| Compound | Space group | Case | Method | Volume [Å³ per atom] | experiment |
|---|---|---|---|---|---|
| Sn4SiGe3 | R3m | - | LDA | 26.9 | - |
| AgCu5Sn2 | Amm2 | - | PBEsol | 14.6 | - |
| ReNi2 | Cmcm | - | HSE06 | 11.7 | - |
| argutite (germanium oxide) | - | - | PET-OMAD-S+D3(BJ) (machine-learned potential) | 9.3 | volume = 9.22 Å³/atom (diffraction) |
| K2NaSb | F-43m | - | mBEEF | 33.4 | - |
| Zr2TaSiC4 | P3m1 | (11-20) biaxial strain, ε = -1.5% | MACE-MPA-0 (machine-learned potential) | 14.3 | - |
| potassium metatitanate | Imm2 | - | r2SCAN | 15.6 | - |
| Hg2Zn3Se4Te | R3m | at 8 gigapascals | r²SCANh | 23.6 | - |